At the r²SCAN+D4 level, Ti3C2Bi2 [R-3m] shows a magnetic moment of 0.0 μ_B/atom.

In experiments on BiOsSe (P21/c), the density is 12.54 g/cm³ (arsenopyrite type, 298 K, X-ray density). According to r2SCAN meta-GGA, BiOsSe [P21/c] has a mass density of 12.37 g/cm3, a ΔE vs. competing phases of 205 meV/atom and a cohesion energy of 4.34 eV atom⁻¹.

At the r2SCAN meta-GGA level, the (011) face of Ag5CuV2O8 [P1] shows a specific surface energy of 0.5 J/m².

According to r2SCAN meta-GGA, the (101) face of BeRh2O4 [Pnma] has a VBM depth below vacuum of 4.9 eV.

According to r2SCAN meta-GGA, NaBC7 [Pm] has an E_form of -0.1 eV atom⁻¹.

At the r²SCAN+rVV10 level, Lu3Pd5 [Cmcm] shows a magnetic moment of 0.0 μ_B/atom.

At the r2SCAN meta-GGA level, NiPt2Zn [P4/mmm] shows a mean atomic volume of 14 A^3/atom.

Measurements on CaSi2O5 (C2/c) find a volume of 10.00 Å³/atom (diffraction). At the r2SCAN meta-GGA level, titanite-type CaSi2O5 [C2/c] shows a mean atomic volume of 10 A^3/atom.

At the r²SCAN+rVV10 level, Sc2HTe [P4/nmm] shows a mean atomic volume of 19 A^3/atom.

According to r2SCAN meta-GGA, CsBa2La18Cu32Au6 [R-3m] has an E_form of -0.3 eV atom⁻¹.

According to r²SCAN+rVV10, La3NTe3 [Pnma] has an E_form of -1.9 eV atom⁻¹.

At the r2SCAN meta-GGA level, BaCu2O4 [P4/mnc] shows a mass density of 4.94 g/cm3, a ΔE vs. competing phases of 57 meV/atom and a cohesion energy of 4.42 eV atom⁻¹.

At the HSE06 hybrid DFT level, Cs2Li2BeAl2As4 [Ibam] shows a calculated Eg^dir of 1.00 eV and a calculated E_gap with SO coupling of 0.70 eV.

At the HSE06 hybrid DFT level, hafnium disulphide [P-3m1] shows a calculated Eg^dir of 2.87 eV.

According to r2SCAN meta-GGA, CuAlCr4Te8 [F-43m] has a mass density of 5.97 g/cm3, a ΔE vs. competing phases of -2 meV/atom and a cohesion energy of 3.28 eV atom⁻¹.

At the GW (G0W0 from r²SCAN) level, Hf2TiS6 [P-3m1] (start: r²SCAN) shows a calculated Eg of 1.5 eV.